Computed values

NaLaSe4(111) slab (P4/nbm) by r2SCAN+rVV10 => surface energy per unit area 0.59 J/m2
GaSb3Se6 (P2_1/m) by r2SCAN+rVV10 => net magnetization 0.00 Bohr magnetons per atom
La2ZrO5 (Pnma) by MPB, on r2SCAN with the gap of HSE06 => minimum pitch between two waveguides at 532 nm 930 nm
SnS2 (Fd-3m) by HSE => calculated smallest direct band-gap energy Eg,dir 2.16 eV, bandgap calculated with spin–orbit coupling (SOC) 2.01 eV; vs measured: SnS2 (CdI2 type (C6), P-3m1): smallest direct gap = 2.88 eV (direct transition, optical absorption); SnS2 (CdI2 type, berndtite, P-3m1): band gap = 2.2 eV
MgZnPtO4 (Imma) by r²SCAN => maximum directional lattice thermal conductivity at 300 K from the Boltzmann transport equation with r2SCAN 49.03 W/mK
Ba3GeO (Pnma) by HSE => calculated band-gap energy 0.60 eV; vs measured: optical gap = 0.58 eV (at an unstated temperature, by diffuse reflectance, on a polycrystal)
V3MoO6 (R3) by r2SCAN+U+rVV10 => min. optical phonon freq. 212 cm⁻¹
BaLa2ZnO5 (I4/mcm) by DD-r2SCANH with spin-orbit coupling => calculated band-gap energy 5.46 eV; vs measured: optical gap = 4.7 eV (roughly, from a Tauc plot for an indirect gap, at an unstated temperature, by diffuse reflectance, on a powder)
Al2GeS (I-42d) by r²SCAN => static dielectric constant 12.2
AlO(OH) (Pmn21), temperature: 300, grain: 20 by Boltzmann equation in PET-MAD, on a structure that the potential relaxed and DFT didn't => direction-averaged κL for 20 nm grains at 300 K from the phonon BTE with an MLIP 12.23 W/mK
Pb2MgWO6 (Fm-3m) by r²SCAN => volume per atom 12.7 Å3/atom; vs measured: Pb2MgWO6 (Pnma): volume = 12.90 Å³/atom (diffraction)
W4MoO12 (P1) by r2SCAN+U => calculated density 7.99 g cm⁻³, decomposition energy (negative if stable) 127 meV per atom
AgMnInTe3(102) slab (I-42d) by r²SCAN (remark: may be polar) => surface energy per unit area 0.49 J/m2
NiZnAl4 (I4/mcm), spin-orbit: if heavy by linear response in r2SCAN => λe-ph 0.38
Pb2(BO3)Br (P321) by r²SCAN => calculated Kane energy parameter of the lowest vertical band-to-band transition 0.98 eV
ScTi2N3 (P-3m1) by r²SCAN => minimum over directions of the phonon-limited resistivity ρ at 300 K (r2SCAN, with SOC correction if any) 24.11 uOhm cm
AgRhS2 (R3m) by r2SCAN+rVV10 => volume per atom 17.9 Å3/atom
InGeTe3 (R-3), temperature: 300 by Boltzmann equation in r2SCAN+rVV10 => direction-averaged lattice contribution to the thermal conductivity at 300 K from Boltzmann transport theory at the r2SCAN level 1.78 W/mK, smallest principal value of the lattice thermal conductivity tensor at 300 K from the Boltzmann transport equation with r²SCAN 0.72 W/mK, highest-to-lowest directional ratio of lattice thermal conductivity κl at 300 K obtained by solving the BTE with r2SCAN force constants 3.23, ⟨Γ/ω⟩ (phonon BTE, r2SCAN, 300 K) 2.69 %, Wigner coherence term as a fraction of the total lattice thermal conductivity at 300 K (r2SCAN, Boltzmann transport) 5.71 %; vs measured: thermal conductivity = 0.75 W/(m K) (polycrystal, 95% dense, 295 K, laser flash)
Rb2Au3Pb (Pmma) by r²SCAN => calculated density 8.92 g cm⁻³, decomposition energy (negative if stable) -11 meV per atom, cohesive energy per atom 2.78 eV atom⁻¹, D(EF) 0.34 per eV per atom
Pd3Sn4 (C2/m) by GGA-PBEsol => net magnetization 0.00 Bohr magnetons per atom
wolframite-type ScNbO4 (P2/c) by r2SCAN+rVV10 => calculated density 4.84 g cm⁻³, decomposition energy (negative if stable) -54 meV per atom, cohesive energy per atom 7.12 eV atom⁻¹
Na2SiS3(100) slab (Cmc2_1) by r2SCAN+rVV10 => valence band maximum below the vacuum level 5.08 eV
Cu6Zn2Ge(001) slab (P-1) by r²SCAN => surface energy per unit area 0.99 J/m2
Zr6Sn2O (P4/mnc), (101) surface by GGA-PBEsol => surface energy per unit area 1.49 J/m2
AgGaSnSe4 (I-4) by HSE => calculated band-gap energy 1.86 eV; vs measured: AgGaSnSe4 (tetragonal): band gap = 1.7 eV
Zn2GeSe4 (I-42m) by HSE => ΔEf -0.62 eV atom⁻¹
SnV6O12 (R-3) by r²SCAN => calculated density 5.39 g cm⁻³, decomposition energy (negative if stable) 69 meV per atom, cohesive energy per atom 5.92 eV atom⁻¹, D(EF) 0.34 per eV per atom
HoTi6Sn4 (R-3m) by r2SCAN+rVV10 (remark: 4f moments left out) => net magnetization 0.58 Bohr magnetons per atom
BeO (P42/mnm) by Boltzmann equation in r2SCAN => Wigner coherence term as a fraction of the total lattice thermal conductivity at 300 K (r2SCAN, Boltzmann transport) 0.16 %, highest-to-lowest directional ratio of lattice thermal conductivity κl at 300 K obtained by solving the BTE with r2SCAN force constants 1.84, smallest principal value of the lattice thermal conductivity tensor at 300 K from the Boltzmann transport equation with r²SCAN 160.80 W/mK, mode-averaged phonon linewidth normalized by frequency at 300 K with the r2SCAN meta-GGA 0.3 %, direction-averaged lattice contribution to the thermal conductivity at 300 K from Boltzmann transport theory at the r2SCAN level 206.08 W/mK; vs measured: BeO (P63mc): thermal conductivity = 240 W/(m K) (99.5% pure ceramic)
Ag2BeSiTe4 (I-4) by r²SCAN => r2SCAN high-frequency relative permittivity 9.07
Cd3MnTe4 (Pmm2) by r²SCAN (remark: without scattering by spins) => r2SCAN-BTE κl ∥ a at 300 K 5.14 W/mK, lattice thermal conductivity along the b axis at 300 K (BTE, r2SCAN) 4.56 W/mK, c-axis lattice thermal conductivity at 300 K from the Boltzmann transport equation with r2SCAN 4.68 W/mK, κL (avg., isotopically pure, 300 K, r2SCAN-BTE) 4.85 W/mK, maximum directional lattice thermal conductivity at 300 K from the Boltzmann transport equation with r2SCAN 5.14 W/mK
ordered Cd0.2Zn0.8Se (I-4) by r2SCAN+rVV10, Reuss's bound at 300 K => bulk modulus in the Reuss approximation at T = 300 K from the r2SCAN meta-GGA 63.1 GPa